{"formula": "V3Cr2W7", "sg": "#71", "case": "+1.2% biaxial strain in the (100) plane", "xc": "r2SCAN+SOC", "calculated bandgap [eV]": 0.00}
{"formula": "MoS3", "sg": "Pnma", "xc": "rVV10", "calculated bandgap [eV]": 0.66}
{"formula": "β-SnTe", "case": "+1% biaxial strain in the (111) plane", "xc": "HSE06 hybrid DFT", "calculated bandgap [eV]": 0.00, "experiment": "unstrained SnTe (NaCl type, Fm-3m): band gap = 0.18 eV (at L)"}
{"formula": "Ag2SiTe3", "sg": "#44", "xc": "mBEEF", "calculated bandgap [eV]": 0.00}
{"formula": "Ba2SiS4", "sg": "P21/m", "case": "on the lattice of Sr2SiS4", "xc": "HSE06 hybrid DFT", "calculated bandgap [eV]": 3.84}
{"formula": "LaYCu2", "sg": "P4/mmm", "xc": "HISS+SOC", "calculated bandgap [eV]": 0.00}
{"formula": "AlB2-type MnB2", "case": "+1.5% uniaxial strain along [1-100]", "xc": "HSE06 hybrid DFT", "calculated bandgap [eV]": 0.00, "experiment": "unstrained MnB2 (P6/mmm): band gap = 0 eV (a metal, no gap)"}
{"formula": "Sc2InAlN4", "sg": "#6", "case": "+2% uniaxial strain along [010]", "xc": "HSE06 hybrid DFT", "calculated bandgap [eV]": 2.75}
{"formula": "YCo2Ge2", "sg": "#139", "xc": "HSE06 hybrid DFT", "calculated bandgap [eV]": 0.00}
{"formula": "Na2LaBiTeS3", "sg": "#6", "xc": "GW (G0W0@r2SCAN)", "calculated bandgap [eV]": 2.77}
{"formula": "HfZrInAl", "sg": "P4mm", "case": "on the lattice of HfTiInAl", "xc": "DFT-LDA", "calculated bandgap [eV]": 0.00}
{"formula": "beta-TeO3", "case": "+3% uniaxial strain along [0001], other dimensions held", "xc": "DFT-LDA", "calculated bandgap [eV]": 0.95, "experiment": "unstrained TeO3 (R-3c): band gap = 3.1 eV (reanalysis of a published diffuse reflectance spectrum)"}
{"formula": "MgSnS3", "sg": "#62", "xc": "GGA-PBEsol", "calculated bandgap [eV]": 0.64}
{"formula": "SmNi2P2", "sg": "#69", "xc": "HSE06 hybrid DFT", "calculated bandgap [eV]": 0.00}
{"formula": "Nb3TiC2N2", "sg": "#25", "case": "on the lattice of Nb3VC2N2", "xc": "HSE06 hybrid DFT", "calculated bandgap [eV]": 0.00}
{"formula": "Sn3Ge2S10", "sg": "#164", "case": "-2.4% biaxial strain in the (0001) plane, other dimensions held", "xc": "HSE06 hybrid DFT", "calculated bandgap [eV]": 1.41}
{"formula": "RuPt3", "sg": "#123", "xc": "HSE06 hybrid DFT", "calculated bandgap [eV]": 0.00}
{"formula": "Bi2O2Te", "sg": "#139", "case": "+1.6% biaxial strain in the (001) plane, other dimensions held", "xc": "HSE06 hybrid DFT", "calculated bandgap [eV]": 0.20}
{"formula": "ZnCdSe2", "sg": "#156", "case": "3 + 3 superlattice", "xc": "r2SCAN+D4", "calculated bandgap [eV]": 1.21, "experiment": "ZnCdSe2 (alloy, F-43m): band gap = 2.1 eV (experimental value quoted from Adachi's 2009 compilation)"}
{"formula": "Ba6SeSTe4", "sg": "#12", "xc": "optB88-vdW", "calculated bandgap [eV]": 1.58}
{"formula": "Mg2Pb3", "sg": "#166", "case": "+1.2% shear strain between [0001] and [11-20]", "xc": "GGA-PBEsol", "calculated bandgap [eV]": 0.00}
{"formula": "GaAl2P2As", "sg": "#156", "xc": "WC", "calculated bandgap [eV]": 1.29}
{"formula": "Mg2Cd3S5", "sg": "R3m", "xc": "HSE06 hybrid DFT", "calculated bandgap [eV]": 2.72}
{"formula": "HfZrSeTe3", "sg": "#8", "xc": "optB88-vdW", "calculated bandgap [eV]": 0.00}